Simulation summary

Task: estimate the LDA result for CdV2O4 (Cmcm) (remark: not the ground state).
Answer: electronic density of states near the Fermi level (within about 0.4 eV) 0.547 states/eV per atom, spin polarisation near the Fermi level 7.85 % and largest on-site spin moment 0.295 μB
In the lab, CdV2O4 (I41/amd) shows an ordered moment of 1.19 μB (powder, for V).

Q: What does PBEsol give for CaY2Au2AgIn3 (Imm2)?
A: The electronic density of states near the Fermi level (within about 0.4 eV) is 0.443 states/eV per atom and the ΔE vs. Amm2 order is -2.347 meV atom⁻¹.

Q: What does r2SCAN give for In$_{3}$LaMgPt (Pmma) (-4.5% isotropic strain within the (001) plane)?
A: The electronic density of states near the Fermi level (within about 0.4 eV) is 0.316 states/eV per atom, the strain energy E$_{s}$ is 51.00 meV atom⁻¹ and the mean biaxial stress (tension positive) is -7.848 GPa.

Task: estimate the PBEsol result for Ni$_{3}$Pt$_{5}$ (Cmmm) (spin-paired calculation) (remark: doubtful).
Answer: electronic density of states near the Fermi level (within about 0.4 eV) 1.782 states/eV per atom